When molybdenum fluoride (MoF6) (P-31m, No. 162) is calculated with r²SCAN+D3(BJ), the average volume per atom is 13.6 Å³ per atom. Experiment gives MoF6 (Pnma) a volume of 14.84 Å³/atom (diffraction).
When HfZrCoSi2 (I-4m2) is calculated with HSE06, the theoretical band gap Eg is 0.00 eV.
When the Mg-Ir-Rh-Al compound MgIrRhAl (F-43m, No. 216) ((001) plane strained biaxially by +2%) is calculated with SCAN, the near-Fermi-level density of states (DOS, window half-width ≈ 0.2 eV) is 0.248 states/eV per atom, the average electron speed at the Fermi level is 10.01 10⁵ m/s, the strain energy Es is 12.91 meV atom⁻¹ and the half-trace of the in-plane stress tensor (compression negative) is 7.673 GPa.
When Ge8H19AlCl2N2 (P2_1, No. 4) is calculated with vdW-DF3-opt2, the harmonic mean of the directional hole effective masses is 2.370 m_e.